DFT results

Calculations on Zn2CdTe3 (Cmc21) with DFT-r2SCAN yield a calculated minimum direct energy gap of 1.576 eV.

With DFT-PBE, we obtain for Ta2O5 (I4/mmm) (at 1.5 GPa) a lattice parameter a of 5.283 angstrom, a unit cell dimension c of 9.559 angstrom, a volumetric mass density of 5.500 g cm⁻³ and an average nearest-neighbour interatomic distance of 1.915 angstrom. Experimentally, Ta2O5 (phase not stated) at ambient pressure has a density of 8.2 g/cm³ (given as specific gravity).

Calculations on LuAlO3 (lutetium aluminum oxide) (P63/mmc) ((10-10) biaxial strain, ε = -0.5%) with PET-OMAD-S (machine-learned potential) yield a strain energy Es of 0.675 meV/atom and an average of the two in-plane principal stresses (tension taken as positive) of -1.878 GPa.

Calculations on Ga5PAs4 (R3m) with DFT-r2SCAN yield a calculated minimum direct energy gap of 1.149 eV. Measurements on GaP0.2As0.8 (alloy, F-43m) find a band gap of 1.65 eV (300 K, direct, electroreflectance).

With PBE0@PBE, we obtain for alpha-NaFeO2-type SrHfN2 a calculated band gap Eg of 1.82 eV.

Calculations on Ge2BiSbTe5 (Cm) (-2.25% biaxial strain in the (001) plane) with DFT-r2SCAN yield a strain energy Es of 9.752 meV/atom and an average of the two in-plane principal stresses (tension taken as positive) of -2.146 GPa.

With vdW-DF-C09, we obtain for beta-Si3N4 (P63 before optimization) an E_form of -1.41 eV per atom. Experimentally, it has a formation enthalpy of -828 kJ/mol (powder, 298.15 K, fluorine combustion calorimetry).

Calculations on ordered SnSe0.25Te0.75 (C2/m) with PET-OMAD-S (machine-learned potential) yield an average volume per atom of 29.8 Å³ per atom.

With DFT-PBEsol, we obtain for intermetallic Ru5Mo3 (R32) an average volume per atom of 14.4 Å³ per atom.

With PET-OMat-S (machine-learned potential), we obtain for intermetallic LaPb3 (Pm-3m) (in the LaSn3 lattice) a bulk modulus K of 72 GPa.

Calculations on Ga5AlN6 (gallium aluminum nitride) (P31m) with DFT (LDA) yield an average volume per atom of 11.0 Å³ per atom.

Calculations on SrMgCl4 (strontium magnesium chloride) (R-3m) with DFT (LDA) (remark: doubtful) yield a harmonic mean of the directional hole effective masses of 1.510 m0.

With MACE-MPA-0 (machine-learned potential), we obtain for intermetallic TiTaRuNi (F-43m) (at p = 2 GPa) an average volume per atom of 14.7 Å³ per atom.

With PET-OMat-S (machine-learned potential), we obtain for Fe (Fm-3m) an aggregate compressional wave velocity VP of 5.189 km s⁻¹, a transverse acoustic velocity vT in polycrystalline form of 3.336 km s⁻¹ and an elastic-constant Debye temperature TD of 500.8 K. In experiments on Fe (Im-3m), the longitudinal speed of sound is 5900 m/s (typical value) and the transverse speed of sound is 3224 m/s (293 K). In experiments on Fe (α (bcc), Im-3m), the Debye temperature is 470 K (ferromagnetic).

With DFT (LDA), we obtain for ordered PbHf0.5Ti0.5O3 (Fm-3m) an E_form of -2.75 eV per atom.

With DFT-r2SCAN, we obtain for ordered Hf0.5Zr0.5O2 (R-3m) (at p = 6 GPa) (remark: without LO-TO splitting) a highest optical phonon frequency at Γ of 617 cm⁻¹.

Calculations on Pd4GeTi (P-6m2) (at 9 GPa) with DFT-PBEsol yield a density of electronic states g(E) within roughly 0.2 eV on either side of the Fermi level of 0.699 states/eV per atom.

Calculations on CuAl2-type AgIn2 with SevenNet-0 (machine-learned potential) yield an average volume per atom of 23.6 Å³ per atom. In the lab, AgIn2 (I4/mcm) shows a volume of 22.17 Å³/atom (diffraction).

Calculations on ordered Nb0.5Ta0.5Si (Cmmm) with PET-MAD-S 1.6 (machine-learned potential) yield a lowest optical phonon frequency at Γ (imaginary shown as negative) of -121.0 cm⁻¹.

With DFT-r2SCAN, we obtain for face-centered cubic Pt a bulk modulus K of 272 GPa. In experiments on Pt (Fm-3m), the bulk modulus is 278.3 GPa (fcc).

With DFT (LDA), we obtain for Sc2Ge2Te5 (P-3m1) a harmonic mean of the directional hole effective masses of 0.528 m0, a Hill-averaged shear modulus GH of 24.96 GPa, an isotropic Young's modulus in the Voigt–Reuss–Hill (VRH) scheme of 62.15 GPa, a c11 of 88.86 GPa and a c12 of 22.07 GPa.

With MACE-MPA-0 (machine-learned potential), we obtain for NbVP2 (niobium vanadium phosphide) (Imm2) an average volume per atom of 14.5 Å³ per atom.

With DFT-PBEsol, we obtain for SrCaAsBr (P4/mmm) (remark: doubtful) a Hill-averaged shear modulus GH of 23.51 GPa, an isotropic Young's modulus in the Voigt–Reuss–Hill (VRH) scheme of 59.17 GPa, a Hill-averaged Poisson ratio of 0.258, an aggregate compressional wave velocity VP of 4.183 km s⁻¹, a transverse acoustic velocity vT in polycrystalline form of 2.388 km s⁻¹ and an elastic-constant Debye temperature TD of 258.8 K.

With DFT-PBEsol, we obtain for NaZnAs (sodium zinc arsenide) (P4/nmm) ((001) biaxial strain, ε = +1.5%) an average volume per atom of 20.4 Å³ per atom.